Simulation summary

Cr1 O4 Os1 [Pnc2, #30] | r²SCAN+U | largest atomic moment: 2.33 μB | magnetisation: 0.00 T
Ba2YBiO6 [C2/m] | DFT (r2SCAN) | density: 7.00 g/cm³ | energy above competing phases: -92 meV/atom | cohesive energy: 5.43 eV/atom
Na3AlF6 [Fm-3m], element: Na, temperature: 800, vacancies: 2 | PET-MAD, by classical dynamics | log10 of Na's tracer diffusion coefficient (or its upper limit) at 800 K with 2% of its sites empty, in dynamics under a universal potential: -6.39 cm²/s | log10 of Na's ionic conductivity (or its upper limit) at 800 K with 2% of its sites empty, in dynamics under a universal potential: -1.50 S/cm | activation energy of Na's diffusion with 2% of its sites empty, in dynamics under a universal potential: 0.35 eV
Cr1 La2 Mn1 O6 [C2/m, #12] | r²SCAN+U | magnetic moment: 0.0 μB/atom
NaMnF4 [P21/c] | DFT (r2SCAN) | volume: 13 Å³/atom [measured: volume 12.78 Å³/atom (diffraction)]
Co2 Li1 O4 [Imma, #74] | r²SCAN+U | formation energy: -1.4 eV/atom
As1 Be1 Na1 [P4/nmm, #129] | PBEsol, quasi-harmonic to first order | mean linear thermal expansion at 300 K by PBEsol: 20.7 10⁻⁶/K | mean Grüneisen parameter at 300 K by PBEsol: 1.26 | thermal pressure coefficient at 300 K by PBEsol: 2.68 MPa/K
Bi1 In1 S3 [Pnma, #62] | DFT (PBE) | volume: 25 Å³/atom
Mo5SiC4 [P-6m2] | DFT (r2SCAN) | formation energy: -0.1 eV/atom
Li2B3C3 [P63/mcm] | DFT (PBE) | density: 1.99 g/cm³ | energy above competing phases: 122 meV/atom | cohesive energy: 5.88 eV/atom | states at Fermi level: 0.22 per eV per atom
cadmium cyanamide (CdCN2) [R-3m, #166] | an optimally tuned hybrid (PBE-based, with a spin-orbit correction) | calculated excess of the least direct gap over the band gap, by the optimally tuned hybrid: 0.05 eV
Li2 Mo3 N2 S4 [Cm, #8] | DFT (r2SCAN) | magnetic moment: 0.0 μB/atom